Calculations on BeInAlSe2S2 in C2 with MACE-MPA-0 (machine-learned potential) yield a modulus of rigidity (Hill average) of 24.21 GPa, a Hill-averaged Young's modulus of 62.01 GPa, a highest phonon frequency at q = 0 for the cell used in the calculation of 494.6 cm-1, an alloy formation enthalpy from the I-4 parent compounds BeInAlSe4 and BeInAlS4 of 12.12 meV per atom, a Poisson's ratio (Voigt–Reuss–Hill average) of 0.281 and a longitudinal sound velocity v_l (polycrystalline) of 4.567 km s⁻¹.
Measurements on VO2 (low-temperature phase, P21/c) at ambient pressure find a highest zone-centre phonon of 710 cm⁻¹ (infrared-active, E perpendicular to a_m, infrared spectroscopy). Calculations on rutile VO2 in P42/mnm (at 10 GPa) with SevenNet-l3i5 (machine-learned potential) (remark: without LO-TO splitting) yield an ω_max(Γ) of 747 cm-1.
Calculations on the sodium magnesium phosphide NaMgP in P4/nmm with PET-OMat-S (machine-learned potential) yield an average κ_L at 300 K of 2.062 W/mK, a 300 K lattice thermal conductivity (LTC) transverse to the c axis of 2.426 W/mK, a c-axis phonon thermal conductivity κ_ph at T = 300 K of 1.334 W/mK and a lattice thermal conductivity (κ_xx + κ_yy + κ_zz)/3 at 300 K with one isotope per element of 2.084 W/mK.
Experiment gives unstrained ScPd2Sn (Fm-3m) a volume of 17.19 Å³/atom (diffraction). With rev-vdW-DF2, we obtain for Heusler ScPd2Sn in Fm-3m (+1% uniaxial strain along [001]) an atomic volume of 18.0 Å³/atom.
With hybrid DFT (HSE06), we obtain for Y3Rh2Ag intermetallic in P4/mmm ((001) in-plane biaxial strain of -0.75%) an atomic volume of 21.1 Å³/atom.
With PET-MAD-S 1.6 (machine-learned potential), we obtain for In3Ga2P2As3 in C2 an atomic volume of 25.0 Å³/atom.
With r2SCAN+rVV10, we obtain for the rubidium magnesium bismuth chloride RbMgBiCl6 in P312 an effective mass of electrons of 1.31 m₀.
When unstrained ZnS (8H, P63mc) is measured, the band gap is 3.83 eV. Calculations on 8H-ZnS in P63mc (-3.6% biaxial strain in the (10-10) plane, other dimensions held) with hybrid DFT (HSE06) yield a calculated lowest direct band-gap energy E_dir of 3.587 eV, a strain energy of 30.46 meV per atom and a mean biaxial stress (tension positive) of -7.296 GPa.
Calculations on the magnesium osmium ruthenium oxide Mg2OsRuO8 in P2 with r2SCAN+SOC (remark: doubtful) yield an average DOS within approximately ±0.4 eV of the Fermi level of 0.322 states/eV per atom, a maximum site-projected spin moment of 1.697 Bohr magnetons and a magnitude of the largest atomic orbital magnetic moment of 0.080 Bohr magnetons.
In experiments on unstrained SnSe2 (CdI2 type (C6), P-3m1), the smallest direct gap is 1.62 eV (direct transition, optical absorption). With TASK, we obtain for CdI2-type SnSe2 (+4.5% axial strain along [11-20] at fixed cross-section) a calculated lowest direct band-gap energy E_dir of 1.711 eV.
With hybrid DFT (HSE06), we obtain for KNaLiVSe4 in I-4 a calculated lowest direct band-gap energy E_dir of 1.905 eV.
Calculations on ordered Sr0.5Ca0.5RuGe in P4mm with hybrid DFT (HSE06) (remark: doubtful: it includes the strain energy of another functional's geometry) yield an E_form of -0.59 eV/atom.